Computed values

SeO2 (Pmc21) by rev-vdW-DF2 (remark: doubtful: it relaxed to a cell whose proportions differ from the given one's by over 8%) -> theoretical min. direct gap 3.627 eV
scandium digermanide (Cmcm, orthorhombic), shear strain of +2.25% between the [100] and [001] directions by LDA -> theoretical bandgap 0.00 eV; vs experiment: unstrained ScGe2 (Cmcm): band gap = 0 eV (a metal, no gap)
Li2PdBr6 (lithium palladium bromide) (R-3, rhombohedral) by BEEF-vdW -> cell volume per atom 27.7 Å³ per atom
C10HgMn2O10 (P-1, triclinic), +3% biaxial strain parallel to (010) by rVV10 -> strain-induced change in total energy 1.523 meV/atom, mean biaxial stress (tension positive) 0.474 GPa